First-principles data

We ran HSE06@PBE on wurtzite AlSb [P63mc] (sheared by +1.5% between the [11-20] and [0001] axes) and found that its calculated smallest direct gap is 1.500 eV. Experimentally, unstrained AlSb (zincblende, F-43m) has a smallest direct gap of 2.3 eV (0 K, at zone centre).
We ran PBE+D3 on InGaAl2P4 [R3m] ((10-10) in-plane biaxial strain of +0.75%) and found that its calculated smallest direct gap is 1.195 eV.
When anatase TiO2 is calculated with PBE+SOC, the calculated smallest direct gap is 2.391 eV. In experiments on it, the smallest direct gap is 3.98 eV (anatase, experiment quoted from earlier work).
We ran revPBE on YScGaN3 [P3m1] ((0001) in-plane biaxial strain of -2%) and found that its calculated smallest direct gap is 1.754 eV.
When Li2NbAsO6 [R3] (ε = +3% along [0001], all other strain components zero) is calculated with HSE06@PBE, the calculated smallest direct gap is 4.787 eV.
When Mg2Sn2S3Se [Cm] is calculated with HSE06@PBE, the calculated smallest direct gap is 1.437 eV.
When Ga3AlO6 [Cm] is calculated with r2SCAN, the calculated smallest direct gap is 3.478 eV. Experimentally, Al0.5Ga1.5O3 (alloy, monoclinic beta, C2/m) has a band gap of 5.15 eV (film, XPS energy loss onset).
We ran HSE06@PBE on rock-salt AgBr [Fm-3m] (at 1.5 GPa) and found that its calculated smallest direct gap is 3.719 eV. Experiment gives AgBr (phase not stated) at ambient pressure a smallest direct gap of 4.44 eV (4.2 K, exciton peak plus binding energy, optical absorption).
When AlBN2 [Amm2] is calculated with HSE06@PBE, the calculated smallest direct gap is 4.538 eV.
When 1T-HfS2 [P-3m1] ((0001) in-plane biaxial strain of +3%) is calculated with HSE06@PBE, the calculated smallest direct gap is 2.742 eV.
When ordered Sc0.5In0.5N [R-3m] ((11-20) in-plane biaxial strain of +2%) is calculated with PBEsol, the calculated smallest direct gap is 2.183 eV.
When tetragonal BaTiO3 is calculated with PBEsol, the calculated smallest direct gap is 2.143 eV. As measured, it has a smallest direct gap of 3.13 eV (tetragonal, single crystal, 298 K, from k^2 extrapolation, optical absorption edge).
When Hf2IrAgSn2 [R3m] (-1.6% strain applied along the [1-100] axis) is calculated with SCAN, the calculated smallest direct gap is 1.380 eV.
We ran PBE on HfZrSn2S8 [C2/m] and found that its calculated smallest direct gap is 0.351 eV.
We ran GW (G₀W₀@PBEsol) on GeSiS2Se2 [C2] (+0.5% uniaxial strain along [001]) and found that its calculated smallest direct gap is 2.946 eV.
When InGaAlSb3 [Cm] is calculated with SCAN, the calculated smallest direct gap is 0.284 eV.
When ordered Mg0.5Cd0.5Se [R3m] is calculated with PBE, the calculated smallest direct gap is 1.253 eV.
We ran rev-vdW-DF2 on an ultrathin sheet of Ge4SSeTe2 (strained +3.2% along both in-plane axes) and found that its calculated smallest direct gap is 0.841 eV.
When ordered Mg0.75Zn0.25Se [P-6m2] is calculated with SCAN, the calculated smallest direct gap is 1.215 eV.
We ran PBE on La3LuO6 [Pm] (+5.4% shear strain between [001] and [010]) and found that its calculated smallest direct gap is 4.033 eV.
When ordered Cd0.25Zn0.75S [P3m1] is calculated with mBJ, the calculated smallest direct gap is 2.927 eV. In experiments on Cd0.25Zn0.75S (alloy, P63mc), the band gap is 3.2 eV (film, optical absorption).
When antifluorite K2Te (sheared by +5.4% between the [001] and [110] axes) is calculated with LDA, the calculated smallest direct gap is 1.887 eV.
We ran r2SCAN+D3(BJ) on InGa3Se2S2 [P3m1] (P = 6 GPa) and found that its calculated smallest direct gap is 1.724 eV.
When Sc5In2N7 [I4/mmm] (-2% biaxial strain in the (110) plane) is calculated with r2SCAN, the calculated smallest direct gap is 0.585 eV.